First-principles data

* Mg2ZnCdSe4 [Cm], +1% biaxial strain in the (010) plane: HISS theoretical energy gap 2.90 eV
* Pd₃Ga₂B [No. 25]: DFT-LDA theoretical energy gap 0.00 eV
* ScRhCuSi₂ [No. 22]: HSE06 hybrid DFT theoretical energy gap 0.00 eV
* Hf₃GeO₈ [No. 47]: DSH theoretical energy gap 4.44 eV
* CaNiZn4 [P-6m2], on the lattice of CaNiCu4: DFT (PBEsol) theoretical energy gap 0.00 eV
* ordered ScZn₀.₇₅Mg₀.₂₅ [No. 166]: HSE06 hybrid DFT theoretical energy gap 0.00 eV
* NaO₂Cl [No. 15], +1% uniaxial deformation along [001]: DD-RSH-CAM theoretical energy gap 7.30 eV
* ordered GeSe₀.₅S₀.₂₅Te₀.₂₅ [No. 65]: DFT (PBEsol) theoretical energy gap 0.00 eV
* AlB2P2As [I-4m2]: AM05 theoretical energy gap 0.47 eV
* half-Heusler lithium zinc arsenide, +2% uniaxial deformation along [110]: M11 theoretical energy gap 5.54 eV; vs measured: unstrained LiZnAs (F-43m): band gap = 1.51 eV (300 K, optical absorption edge)
* Li₂SiS₃ [No. 36], at a pressure of 8 GPa: r²SCAN+D3(BJ) theoretical energy gap 3.52 eV
* Cs₄KNaAt₆ [No. 12]: r²SCAN-L theoretical energy gap 3.26 eV
* ordered CaMg₀.₅Zn₁.₅ [No. 166]: BLYP theoretical energy gap 0.00 eV
* TiRh₄Pt [No. 216]: SCAN+rVV10 theoretical energy gap 0.00 eV
* Na2BeGeSe3S [P1]: HSE06 hybrid DFT theoretical energy gap 3.18 eV
* Rb₂AgRhH₆ [No. 164], biaxially strained by -3% in the (0001) plane: HSE06 hybrid DFT theoretical energy gap 3.42 eV
* In₅NAs₃Sb [No. 160], at a pressure of 1 GPa: HSE06 hybrid DFT theoretical energy gap 0.00 eV
* RbPdO₆Br [No. 149], lattice parameters set to CsPdO₆Br values: GW (G₀W₀@HSE06) theoretical energy gap 4.11 eV
* Ru₂B [No. 58]: OFR2 theoretical energy gap 0.00 eV
* BeZn3S4 [P-43m], -0.8% uniaxial strain along [001]: HSEsol theoretical energy gap 3.87 eV
* MoPt₂Al [No. 123]: HSE06 hybrid DFT theoretical energy gap 0.00 eV
* ordered Mg₀.₂Cd₀.₈S₀.₄Se₀.₆ [No. 160]: vdW-DF3-opt1 theoretical energy gap 0.62 eV
* CrFeSe₂ [No. 115]: HSE06 hybrid DFT (remark: not the ground state) theoretical energy gap 0.00 eV
* Ar [Pm-3n]: RS-DDH theoretical energy gap 13.99 eV; vs measured: Ar (solid): band gap = 14.2 eV (direct)
* GaN (gallium nitride): HSE06 hybrid DFT theoretical energy gap 3.19 eV; vs measured: band gap = 3.4 eV (bulk)
* WTiMo₂S₈ [No. 187]: HSEsol+SOC theoretical energy gap 0.00 eV
* RbF₂ [No. 139]: HSE06 hybrid DFT theoretical energy gap 0.00 eV
* Nb₂CoRh₅ [No. 139]: DFT (PBEsol) theoretical energy gap 0.00 eV
* ordered Sc₀.₅Al₀.₅N [No. 160], at a pressure of 4 GPa: r2SCAN meta-GGA theoretical energy gap 3.44 eV
* FeS (iron(II) sulfide) [No. 129], under uniaxial strain of +2% in the [100] direction, other dimensions fixed: PBEsol+DMFT theoretical energy gap 0.00 eV; vs measured: unstrained FeS (phase not stated): band gap = 0.1 eV
* ordered InGa₀.₅Al₀.₅Sb₀.₅As₂.₅ [No. 8], under uniaxial strain of +4.5% in the [001] direction, other dimensions fixed: DFT (PBEsol) theoretical energy gap 0.21 eV
* SrNbNO2 [P4mm], +1.5% shear strain between [100] and [001]: QSGW theoretical energy gap 3.82 eV; vs measured: unstrained SrNbNO2 (phase not stated): band gap = 1.8 eV